First-principles data

r2SCAN+D3(BJ) predicts that monoclinic CuSe₂O₅ (C2/c) (+1.5% biaxial strain in the (010) plane) (remark: not the ground state; doubtful) has a magnetic moment per atom of 0.12 μB per atom.
LDA predicts that orthorhombic RuWCN (Pmm2) has a N(E) within ~0.2 eV of EF of 0.786 states/eV per atom, a mean Fermi velocity ⟨vF⟩ of 3.029 10⁵ m/s and a largest on-site spin moment of 0.000 Bohr magnetons.
PBE+SOC predicts that a sheet of PtSe2 (+1.5% biaxial strain in its plane) has an ionization potential (IP) of 5.63 eV.
PET-OMAD-S (machine-learned potential) gives orthorhombic Nb₂Mo (Fmmm) an incompressibility of 179 GPa.
GGA-PBE gives rhombohedral ordered LiTa₀.₅Nb₀.₅O₃ (R3̄) a calculated band-gap energy of 2.93 eV.
GGA-PBE predicts that tetragonal ordered Hf₀.₇₅Zr₀.₂₅S₂ (P4̄m2) has a frequency of the lowest Γ-point optical mode (negative values denote imaginary frequencies) of -71.70 1/cm.
rev-vdW-DF2 gives SnTiMoTe6 (Cm) (+1% biaxial strain in the (001) plane, other dimensions held) a ⟨dNN⟩ of 2.784 angstrom, a minimum distance from Sn to its nearest neighbors of 2.961 angstrom and a longest Sn bond length in the first coordination shell of 3.055 angstrom.
WC gives monoclinic Ni₃Al₄ (Cm) a N(E) within ~0.2 eV of EF of 0.334 states/eV per atom.
GGA-PBE predicts that tetragonal MnCo₂Pd (P4mm) (+1% uniaxial strain along [110]) has a N(E) within ~0.2 eV of EF of 0.719 states/eV per atom, a mean Fermi velocity ⟨vF⟩ of 3.028 10⁵ m/s, a spin polarization near the Fermi level of -50.06 % and a largest on-site spin moment of 3.439 Bohr magnetons.
r²SCAN gives SiPb (P63/mmc) a N(E) within ~0.2 eV of EF of 0.552 states/eV per atom.
PBEsol+D3 gives trigonal GaBiO₄ (P3₁21) a calculated band-gap energy of 0.99 eV.
PBE+D3(BJ) gives rhombohedral ordered MoS₁.₅Se₀.₅ (R3m) (-2% biaxial strain in the (0001) plane) a unit-cell edge length a of 3.120 angstrom, a lattice parameter c of 36.79 angstrom, a density ρ of 5.894 g/cm³, a ⟨dNN⟩ of 2.409 angstrom, a minimum distance from S to its nearest neighbors of 2.383 angstrom and a longest S bond length in the first coordination shell of 2.394 angstrom.
PET-MAD-S 1.6 (machine-learned potential) predicts that rhombohedral Cd₂WGeO₆ (R3) has a c11 of 149.4 GPa, a c12 of 183.1 GPa, a c13 of 80.79 GPa, a c33 of 153.5 GPa and a c44 of 31.58 GPa.
PBE+D3(BJ) gives MgI2 (R-3m) an incompressibility of 18 GPa.
LAK gives orthorhombic Ta₃TiSi₈ (C222) (+1.2% uniaxial strain along [010]) a cell volume per atom of 14.6 Å³/atom.
GGA-PBEsol predicts that tetragonal ordered Hf₀.₅Ti₀.₅O₂ (I4̄m2) (-2.4% biaxial strain in the (001) plane, other dimensions held) has an E_strained − E_unstrained of 23.95 meV atom⁻¹ and an average in-plane normal stress (+ tensile, − compressive) of -13.12 GPa.
GFN1-xTB (tight binding) predicts that Ag2BrI (C2/m) has a cell volume per atom of 27.1 Å³/atom.
GGA-PBEsol predicts that cubic AlN (F4̄3m) (at 3 GPa) has a calculated lowest direct bandgap of 4.048 eV. In experiments on AlN (F-43m), the smallest direct gap is 5.93 eV (film, spectroscopic ellipsometry).
GGA-PBEsol gives orthorhombic NiRh₂Al₅ (Pmm2) a cell volume per atom of 13.8 Å³/atom.
GGA-PBE predicts that Sn2CSi (R3m) has an E_form of 0.58 eV/atom.
SCAN gives trigonal TaNbCN (P3m1) (remark: doubtful: it includes the strain energy of another functional's geometry) an E_form of -0.80 eV/atom.
GFN1-xTB (tight binding) predicts that monoclinic ordered In₀.₂₅Ga₀.₇₅N (Pm) (+2% uniaxial strain along [010]) has an E_strained − E_unstrained of 2.159 meV atom⁻¹ and a uniaxial stress σ (positive in tension) of 2.457 GPa.
HSE03 predicts that rhombohedral SbTaC₂ (R3m) (on the lattice of SbVC2) has a calculated lowest direct bandgap of 1.234 eV.
r²SCAN predicts that orthorhombic Ag₃As (Pmm2) (-1% biaxial strain in the (001) plane) has a longest As bond length in the first coordination shell of 3.029 angstrom and a strain perpendicular to the (001) plane of 1.453 %.